Simulation summary

crystal; symmetry; experiment; method; volume [A^3/atom]
orthorhombic GeSiSn; Imm2; -; DFT (PBEsol); 25.4
monoclinic Pt2S7SeSn2; Cm; -; PBE+D3(BJ); 21.0
orthorhombic HfO2; P21212; HfO2 (P21/c): volume 11.53 Å³/atom (diffraction); MACE-MPA-0 (machine-learned potential); 11.0
cubic Ge; Ia-3; Ge (Fd-3m): volume 22.64 Å³/atom (298 K, diffraction); revPBE; 23.3
orthorhombic Co2Si2TiV; Pmn21; -; DFT (PBE); 12.5
monoclinic GeNi6Si5; Pm; -; DFT (PBE); 12.0
hexagonal In2SeTe; P63mc; -; DFT (LDA); 31.4
orthorhombic Al2AsBi2In2P; Cmm2; -; PET-OMat-S (machine-learned potential); 30.4
monoclinic LiNaNbO6Ta; C2; -; DFT (PBEsol); 12.9
tetragonal Ac2BrClO2; P4mm; -; MACE-MPA-0+D3(BJ) (machine-learned potential); 21.2
triclinic As2MoP2W; P1; -; DFT (PBEsol); 15.6
tetragonal CoFe2Pd; P4/mmm; -; DFT (PBEsol); 12.1